First-principles data

- HgZnTe2 [Pna21]: hybrid DFT (HSE06) atomic volume 32.0 Å3/atom
- MgTi2O5 [Cc]: DFT (r2SCAN) atomic volume 10.5 Å3/atom; vs lab value: MgTi2O5 (Cmcm): volume 11.37 Å³/atom (diffraction)
- BiZnAlSe₄ [P4/nnc]: r2SCAN+rVV10 density 5.90 g/cm³, decomposition energy (negative if stable) 96 meV/atom, cohesive energy 3.35 eV/atom
- YCuS₂ [P3m1]: DFT (r2SCAN) shear modulus μ 37 GPa, modulus of elasticity 97 GPa